First-principles data

dolerophanite (copper(II) oxysulfate) by PET-OMATPES (a learned potential that was trained on r2SCAN), at its own relaxed structure and not DFT's -> cell volume per atom 11.8 A^3/atom; vs expt.: volume = 11.94 Å³/atom (diffraction)
Heusler Ni2TaAl by PET-OMATPES (a learned potential that was trained on r2SCAN), at its own relaxed structure and not DFT's -> cell volume per atom 13.1 A^3/atom
monoclinic KYbW [C2/c] by BLYP -> cell volume per atom 14.1 A^3/atom
hexagonal Zn2Mo3O8 (zinc molybdenum oxide) [P6_3mc] by vdW-DF2 -> cell volume per atom 11.9 A^3/atom; vs expt.: volume = 11.03 Å³/atom (293 K, diffraction)
orthorhombic Dy4GaSbS9 [Aea2] by optB88-vdW -> cell volume per atom 21.9 A^3/atom; vs expt.: volume = 21.73 Å³/atom (293 K, diffraction)
monoclinic NaSmP2S6 [P2_1/c] by BLYP -> cell volume per atom 25.0 A^3/atom; vs expt.: volume = 21.80 Å³/atom (diffraction)
γ-cuprous bromide by optB88-vdW -> cell volume per atom 23.3 A^3/atom; vs expt.: volume = 23.03 Å³/atom (diffraction)
calcite-type vanadium(III) borate by BLYP -> cell volume per atom 9.4 A^3/atom; vs expt.: volume = 8.64 Å³/atom (diffraction)
tetragonal sodium tetrathiophosphate by optB86b-vdW -> cell volume per atom 21.0 A^3/atom; vs expt.: volume = 21.44 Å³/atom (300 K, diffraction)
β-digallium triselenide by GGA-PBEsol -> cell volume per atom 24.4 A^3/atom; vs expt.: volume = 24.56 Å³/atom (diffraction)
spinel-type mercuric potassium cyanide by AM05 -> cell volume per atom 24.7 A^3/atom; vs expt.: volume = 23.61 Å³/atom (diffraction)
K3B6O10Br [R3m] by MS2 -> cell volume per atom 13.1 A^3/atom; vs expt.: volume = 13.08 Å³/atom (293 K, diffraction)
K2Hg3Sn2S8 [Aea2] by HSE -> cell volume per atom 29.2 A^3/atom; vs expt.: volume = 27.20 Å³/atom (293 K, diffraction)
cubic cadmium(II) selenide [F-43m] by optB86b-vdW -> cell volume per atom 28.9 A^3/atom; vs expt.: CdSe (P63mc): volume = 28.05 Å³/atom (diffraction)
rocksalt sodium iodide by vdW-DF3-opt2 -> cell volume per atom 32.9 A^3/atom; vs expt.: volume = 33.90 Å³/atom (diffraction)
ThCr2Si2-type BaPd2As2 [I4/mmm] by LDA -> cell volume per atom 20.0 A^3/atom
zircon-type YAsO4 [I41/amd] by HSEsol -> cell volume per atom 12.8 A^3/atom; vs expt.: volume = 12.40 Å³/atom (diffraction)
orthorhombic titanium(III) oxybromide [Pmmn] by GGA-PBE (remark: it relaxed far from the starting structure) -> cell volume per atom 20.9 A^3/atom; vs expt.: volume = 18.77 Å³/atom (diffraction)
monoclinic NbS2Cl2 [C2/m] by BEEF-vdW -> cell volume per atom 23.9 A^3/atom; vs expt.: volume = 21.90 Å³/atom (diffraction)
Cs2TlAgBr6 [Fm-3m] by HSE -> cell volume per atom 35.0 A^3/atom
tetragonal OsAl2 intermetallic [I4/mmm] by r2SCAN-L -> cell volume per atom 13.8 A^3/atom
monoclinic gallium sesquisulfide [Cc] by MS2 -> cell volume per atom 22.1 A^3/atom; vs expt.: volume = 21.34 Å³/atom (294 K, diffraction)
aragonite (calcium carbonate) by B3LYP -> cell volume per atom 11.7 A^3/atom; vs expt.: volume = 12.52 Å³/atom (diffraction)
YInO3 [P63cm] by GGA-PBE -> cell volume per atom 14.4 A^3/atom; vs expt.: volume = 13.86 Å³/atom (diffraction)